1. SnSi3CGe3 [#25], -3.6% biaxial strain in the (001) plane, other dimensions held: LDA electronic density of states near the Fermi level (within about 0.2 eV) 0.147 states/eV per atom
2. Rb3Fe2F7 [#139]: PBE+U volume 17.0 Å³/atom
3. rocksalt aluminum nitride, +1.2% shear strain between [001] and [110]: PBEsol+D3 theoretical minimum vertical band gap 5.496 eV; vs lab value: AlN (F-43m): smallest direct gap = 5.93 eV (film, spectroscopic ellipsometry)
4. ZrTiNb4N6 [#5], at 3 GPa: SCAN theoretical bandgap energy 0.00 eV